Computed values

With DFT (PBE), we obtain for LaRu2Ge2 in I4/mmm a theoretical bandgap of 0.00 eV.

When GaN (phase not stated) is measured, the band gap is 3.4 eV (direct, approximate). Calculations on GaN in P6_3/mmc with GW (G0W0 from PBE) yield a theoretical bandgap of 2.32 eV.

With HSE06@PBE, we obtain for MgZnGe2O6 in Pmc21 a theoretical bandgap of 3.83 eV.

Calculations on Si2CGe in P3m1 (-2.25% uniaxial strain along [0001]) with DFT (r2SCAN) yield a theoretical bandgap of 0.00 eV.

Calculations on GeSi2N4 in P21/m with RPBE yield a theoretical bandgap of 3.85 eV.

With B3LYP, we obtain for Pb4SSeTe2 in R3m a theoretical bandgap of 1.54 eV.

Experiment gives InN (P63mc) a band gap of 0.7 eV (approximate). Calculations on wurtzite InN in P63mc with hybrid DFT (HSE06) yield a theoretical bandgap of 0.75 eV.

As measured, Ga2AlN3 (alloy, P63mc) has a band gap of 4.09 eV (film, photoluminescence peak). With revPBE, we obtain for Ga2AlN3 in P3m1 (+2.4% uniaxial strain along [0001]) a theoretical bandgap of 1.76 eV.

As measured, unstrained Cs3Sb (DO3, Fm-3m) has a band gap of 1.6 eV. Calculations on cubic Cs3Sb in Fm-3m (+2.4% uniaxial strain along [110], other dimensions held) with GLLB-SC yield a theoretical bandgap of 2.64 eV.

With PBE0, we obtain for In4O4SeS in P-6m2 ((0001) in-plane biaxial strain of +1%, no out-of-plane cell relaxation) a theoretical bandgap of 0.61 eV.

Experiment gives SnSSe (alloy, P-3m1) a band gap of 1.59 eV (nanostructure, diffuse reflectance). Calculations on SnSSe in P-3m1 with DFT-LDA yield a theoretical bandgap of 0.43 eV.

Calculations on Ga4AlP5 in Imm2 ((001) in-plane biaxial strain of -3.6%, no out-of-plane cell relaxation) with revPBE+D3(BJ) yield a theoretical bandgap of 1.42 eV.

Experiment gives unstrained SrTiO3 (Pm-3m) a band gap of 3.2 eV (298 K). Calculations on cubic SrTiO3 (uniaxial [111] strain of +0.5%) with DFT (PBEsol) yield a theoretical bandgap of 1.77 eV.

When WO3 (P21/c) is measured, the band gap is 2.8 eV (n-type). With DFT (PBEsol), we obtain for monoclinic WO3 in P2_1/c (-1.6% biaxial strain parallel to (001)) a theoretical bandgap of 1.36 eV.

With DFT (PBEsol), we obtain for FePb3S4 in Cmmm a theoretical bandgap of 0.00 eV.

With WC, we obtain for KSbSe2 in P2/c (remark: doubtful: this method may have relaxed the cell to another structure than the given one) a theoretical bandgap of 1.00 eV.